Simulation summary

- CoFeN₂ in P4̄m2: DFT-PBE lowest optical phonon at the zone centre (negative if imaginary) 143.5 cm⁻¹
- ZrWC in P3m1: DFT-PBEsol elastic constant C13 136.5 GPa, elastic constant C33 423.4 GPa, elastic constant C44 56.14 GPa, Poisson's ratio (Hill average) 0.366, longitudinal speed of sound in a polycrystal 5.342 km/s, transverse speed of sound in a polycrystal 2.454 km/s
- Ta5MoC6 in C2/m, +5.4% shear strain between [010] and [001]: revPBE computed band gap 0.00 eV
- BAlAsSb in R3m: DFT-PBE volume 21.1 Å³ per atom
- SnPt₃S₈, ultrathin sheet: DFT-PBEsol ionization energy 6.11 eV
- Sr₃Zr₃Sn₂C₂ in P4̄m2: PBE+rVV10L density of states within about 0.2 eV of the Fermi level 0.564 states/eV per atom
- delafossite CuAlO2 in R-3m, +1.2% biaxial strain in the (0001) plane: DFT-PBE strain normal to the (0001) plane -0.377 %
- CoNiAl in F4̄3m: SevenNet-0 (machine-learned potential) bulk modulus 144 GPa
- ZnAl₆SiN₈ in Pm: hybrid DFT (HSE06) computed band gap 4.20 eV
- CoPdNi2 in C2/m, +1% uniaxial strain along [100]: PET-OMat-S (machine-learned potential) volume 12.1 Å³ per atom
- GeSnO₄ in F4̄3m: GW (G0W0 from PBE) computed band gap 4.39 eV
- Ga3AlN4 in P-43m, -0.8% biaxial strain in the (001) plane: DFT-PBEsol computed band gap 2.34 eV; vs experimental value: Ga3AlN4 (alloy, P63mc): band gap = 3.95 eV (film, 106 nm, 300 K, spectroscopic ellipsometry)
- CrTaS₄ in P6̄m2: rev-vdW-DF2 formation energy -0.96 eV per atom
- Ag₂CuSn in Pm, [010] axis strained uniaxially by +0.8%: PET-MAD-S 1.6 (machine-learned potential) volume 17.3 Å³ per atom
- MgSnZn₂O₄ in P4̄2m, [001] axis strained uniaxially by +0.8%: MACE-MPA-0+D3(BJ) (machine-learned potential) volume 13.7 Å³ per atom
- ZrSn₃Se₈ in R3̄m: PET-OMat-S (machine-learned potential) (remark: without LO-TO splitting) highest zone-center phonon 221 cm⁻¹